Benchmark for BaCuTeF (P4/nmm)

Lattice constant c. Calculations give 9.485 Å with PBE0, 9.291 Å with rev-vdW-DF2, 9.374 Å with MS2, 9.108 Å with LDA, 9.676 Å with vdW-DF2, 9.262 Å with GGA-PBEsol, 9.516 Å with GGA-PBE, 9.714 Å with B3LYP, 9.209 Å with HSE06+D3, 9.417 Å with r²SCANh, 9.776 Å with BLYP, 9.215 Å with vdW-DF-cx, 9.505 Å with HSE and 9.415 Å with r²SCAN. In the lab it is 9.371 Å (cell quoted from ICSD entry 245624).

Lattice constant a. Calculations give 4.423 Å with r²SCAN0, 4.357 Å with HSE06+D3, 4.385 Å with MS2, 4.426 Å with HSE, 4.32 Å with LDA, 4.498 Å with B3LYP, 4.427 Å with PBE0, 4.419 Å with r²SCAN, 4.484 Å with revPBE, 4.405 Å with r²SCAN+D4, 4.434 Å with GGA-PBE, 4.368 Å with revPBE+D3, 4.414 Å with vdW-DF3-opt2 and 4.362 Å with GGA-PBEsol. In the lab it is 4.43 Å (cell quoted from ICSD entry 245624).

Band gap. Calculations give 0.97 eV with revPBE+D3, 0.99 eV with GGA-PBE, 2.14 eV with PBEsol-1/2, on the r²SCAN structure, 0.77 eV with LDA, 0.86 eV with GGA-PBEsol, 0.94 eV with PBE+D3(BJ), 0.94 eV with rVV10, 1.23 eV with r²SCAN, 0.89 eV with revTPSS, 2.58 eV with PBE0, 1.94 eV with HSE, 1.81 eV with HLE17, on the r²SCAN structure, 1.15 eV with BLYP and 1.92 eV with HSE06, on the r²SCAN structure. Measurements give 2.3 eV (298 K, bulk sample).